Computed values

tetragonal MgTaRh2 (No. 123) was studied in HISS+SOC, where its theoretical band gap equals 0.00 eV.

Within r2SCAN+D4, monoclinic C2H8N4O3 (No. 14) (at 2 GPa) is found to have a hole mass (harmonic mean over directions) of 3.155 m_e.

Within PBEsol+DMFT, orthorhombic ZrTaNb6 (No. 38) (+3.6% shear strain between [001] and [010]) is found to have a largest lasting moment of a d shell in the paramagnet of 0.179 μB, a largest instantaneous moment of a d shell of 1.756 μB and a mass enhancement of the quasiparticles of 1.098.

HfNbPtS6 (P3m1) was studied in vdW-DF3-opt2, where its formation energy equals -1.13 eV/atom.

As measured, BaCdO2 (Pnma) has a volume of 16.86 Å³/atom (diffraction). Within HSE06, tetragonal BaCdO2 (No. 123) is found to have a volume of 17.4 Å³/atom.

Within r2SCAN+D3(BJ), 2H-vanadium ditelluride is found to have a formation energy of -0.39 eV/atom.

Within rev-vdW-DF2, monoclinic ZrSn3SSe7 (No. 8) is found to have a formation energy of -0.59 eV/atom.

Within r²SCAN, rhombohedral Cd7Se3Te4 (No. 160) is found to have a volume of 32.5 Å³/atom.

B2 iron monosilicide (-1% uniaxial strain along [001]) was studied in PBEsol (remark: doubtful), where its mean Fermi velocity equals 1.668 10⁵ m/s.

cubic RhSn2 (No. 225) was studied in PBEsol, where its lowest optical phonon at the zone centre (negative if imaginary) equals 143.4 cm⁻¹.

LuGaH4F2 (I4/mmm) was studied in PBEsol, where its formation energy equals -1.10 eV/atom.

Within PBEsol, monoclinic ordered GaP0.5As0.5 (No. 8) (+2% biaxial strain in the (010) plane) is found to have a volume of 22.0 Å³/atom.